DFT results

rigid-ion Morse (force field) predicts that t-zirconium(IV) oxide (uniaxial [001] strain of +2%, laterally clamped) (remark: doubtful) has a ΔE vs. the undeformed cell of 8.929 meV/atom and a longitudinal stress in uniaxial tension (+) or compression (−) of 12.79 GPa.

GGA-PBE gives LuScInN$_3$ (Imm2) a directionally averaged hole effective mass (harmonic mean) of 0.626 mₑ.

GGA-PBE gives W$_2$Mo (Fmmm) (uniaxially strained by -3% along [100]) a maximum first-shell bond length around tungsten of 2.745 angstrom and a mean lateral strain ε$_{lat}$ of 0.848 %.

In experiments on HfO2 (phase not stated), the band gap is 6.0 eV (gate oxide). GW (G0W0 from PBE) gives fluorite hafnium(IV) oxide a calculated energy gap of 5.20 eV.

LDA predicts that Sc$_3$GaAs$_4$ (P3m1) (at the lattice parameters of In$_3$GaAs$_4$) has a calculated minimum direct energy gap of 0.761 eV.

HSE06 predicts that SrMgO2 (Pnma) has a calculated energy gap of 5.25 eV.

GFN1-xTB (tight binding) gives zinc-blende germanium carbide (F$\bar{4}$3m) (uniaxially strained by +3.6% along [111]) (remark: without LO-TO splitting) an ω$_{max}$(Γ) of 595 cm^-1.

HSE06 gives YScAuGa (P$\bar{4}$3m) (pressure: 6 GPa) a calculated energy gap of 0.00 eV.

GGA-PBEsol gives Pd$_3$Ni$_3$GeSi$_2$ (P$\bar{6}$) (pressure: 4 GPa) an average DOS within approximately ±0.2 eV of the Fermi level of 0.240 states/eV per atom.

Measurements on unstrained SiC (zincblende, F-43m) find an electron mass of 0.31 m_e. GGA-PBE gives 3C-SiC (F-43m) (-1.5% uniaxial strain along [001], other dimensions held) (remark: doubtful: the result may have an error that comes from the set-up or the analysis) an electron effective mass of 0.30 mₑ.

HSE06 predicts that ordered AlTe$_{0.5}$Se$_{0.5}$ (P$\bar{6}$m2) (strained +4.5% in shear between [11$\bar{2}$0] and [0001]) has a calculated energy gap of 1.42 eV.

In experiments on Cd0.5Zn0.5Se (alloy, F-43m), the band gap is 2.1 eV (experimental value quoted from Adachi's 2009 compilation). PBE0@PBE gives ordered Cd$_{0.5}$Zn$_{0.5}$Se (R3m) a calculated minimum direct energy gap of 2.290 eV.

GGA-PBE gives SnGe9Si6 (P3m1) (-2.4% biaxial strain in the (0001) plane) an ε$_{zz}$ (z normal to the (0001) plane) of 1.029 %.

GGA-PBEsol predicts that NbMo (Cmmm) (pressure: 16 GPa) has a V/N of 15.4 A^3/atom.

r²SCAN predicts that Zr$_3$NbN$_4$ (Cmmm) has an average DOS within approximately ±0.2 eV of the Fermi level of 0.366 states/eV per atom.

r²SCAN predicts that a free-standing 2D crystal of ordered WSe$_{1.5}$S$_{0.5}$ (remark: doubtful) has a CBM depth below vacuum of 3.89 eV.

WC gives In$_2$AlPAs$_2$ (P3m1) a directionally averaged hole effective mass (harmonic mean) of 0.097 mₑ.

In the lab, unstrained In2O3 (R-3c) shows a volume of 12.61 Å³/atom (diffraction). GGA-PBEsol gives diindium trioxide (P3$_1$21) (-0.5% (11$\bar{2}$0) biaxial strain) a V/N of 12.2 A^3/atom.

GGA-PBE predicts that Mg6ZnO7 (R-3m) (+2% uniaxial strain along [11-20]) has a directionally averaged hole effective mass (harmonic mean) of 1.649 mₑ.

Experiment gives W (Im-3m) a shear modulus of 161 GPa (bcc), a Young's modulus of 405 GPa (wire), a C11 of 502 GPa (single crystal, 298 K) and a C12 of 204 GPa (single crystal, 300 K). r²SCAN predicts that W (Im-3m) has an average DOS within approximately ±0.2 eV of the Fermi level of 0.388 states/eV per atom, an average Fermi velocity of 8.752 10⁵ m/s, a Hill shear modulus of 159.7 GPa, a Hill Young's modulus E$_H$ of 412.9 GPa, a stiffness matrix element C11 of 571.4 GPa and a stiffness matrix element C12 of 211.3 GPa.

r²SCAN predicts that Ag2H6SeSO10 (P1, No. 1) has a static k value of 6.5.

PET-OMat-S (machine-learned potential) predicts that TaSbS$_8$ (P422) has a minimum optical phonon frequency ω$_{min}$ at the Γ point (imaginary modes negative) of 42.49 cm^-1.

MACE-MPA-0 (machine-learned potential) gives HfTiVN3 (I4mm) a Hill shear modulus of 122.5 GPa, a Hill Young's modulus E$_H$ of 316.6 GPa, a stiffness matrix element C11 of 454.0 GPa, a stiffness matrix element C12 of 198.3 GPa, a stiffness matrix element C13 of 152.4 GPa and a stiffness matrix element C33 of 389.1 GPa.

When unstrained BaTiO3 (Pm-3m) is measured, the band gap is 3.41 eV (thermal gap from high-temperature equilibrium conductivity (above 600 C), conductivity minimum vs PO2). GGA-PBE predicts that cubic barium metatitanate (+2.4% biaxial strain parallel to (001), zero out-of-plane strain) has a calculated energy gap of 1.56 eV.

Measurements on Mg0.5Zn0.5O (alloy) find a band gap of 4.5 eV (film). GW (G0W0 from PBE) gives ordered Mg$_{0.5}$Zn$_{0.5}$O (P$\bar{4}$m2) a calculated energy gap of 3.59 eV.

r²SCAN predicts that ordered Mg$_{0.75}$Zn$_{0.25}$O (Pm$\bar{3}$m) (strained +2.25% in shear between [001] and [110]) has a ΔE vs. the undeformed cell of 2.066 meV/atom and a shear stress τ of 3.123 GPa.

GGA-PBEsol gives antiperovskite Ca$_3$NBi (Pm$\bar{3}$m) a minimum optical phonon frequency ω$_{min}$ at the Γ point (imaginary modes negative) of 101.0 cm^-1.

WC predicts that a sheet of Pt3SeS5 (+2.25% biaxial strain in its plane) has a calculated energy gap of 1.55 eV.

LDA predicts that Pd$_3$Zn (R$\bar{3}$m) (at the lattice parameters of Cu$_3$Zn) has an average DOS within approximately ±0.2 eV of the Fermi level of 0.653 states/eV per atom and an average Fermi velocity of 5.062 10⁵ m/s.

vdW-DF-C09 predicts that ScGaO$_3$ (R3c) has an electron effective mass of 0.48 mₑ.

GGA-PBE gives HfZr5N6 (C2/m) (+0.5% uniaxial strain along [001]) a maximum first-shell bond length around nitrogen of 2.318 angstrom and a mean lateral strain ε$_{lat}$ of -0.125 %.

PBEsol+D3 predicts that ordered Mg$_{0.25}$Zn$_{0.75}$O (P3m1) (+1.6% (0001) biaxial strain) has an electron effective mass of 0.21 mₑ.